Simulation summary

[r2SCAN+rVV10] GeLi₂S₄Sn in Fmm2, #42: computed least direct gap = 2.03 eV
[DFT-HSE06] AsCa₂H in P4/nmm, #129: computed least direct gap = 2.20 eV, density = 3.23 g/cm³, energy above competing phases = 25 meV/atom
[r2SCAN+rVV10] Cs2LiPO4 in Cmc21: computed least direct gap = 5.51 eV
[DFT-HSE06] BrClGe in Pnma, #62: computed least direct gap = 3.35 eV
[DFT-HSE06] BLa₃MoO₉ in P6₃, #173: computed least direct gap = 3.90 eV
[DFT-HSE06] AlO₃Rh in R3̄, #148: computed least direct gap = 3.49 eV
[DFT-HSE06] K₂P₂S₆ in Immm, #71: computed least direct gap = 2.73 eV
[DFT-HSE06] Ba₂Cl₆Sr in I4/mmm, #139: computed least direct gap = 6.75 eV
[DFT-HSE06] lanthanum oxyiodide in P4/nmm, #129: computed least direct gap = 4.59 eV; vs experimental value: optical gap 4.82 eV (powder, diffuse reflectance edge)
[DFT-r2SCAN] cubic zinc selenide: computed least direct gap = 1.85 eV; vs experimental value: band gap 2.6 eV (cubic)
[r2SCAN+rVV10] GaGeTe in R-3m: computed least direct gap = 0.53 eV
[DFT-HSE06] Na3PO4 in I-42m: computed least direct gap = 5.96 eV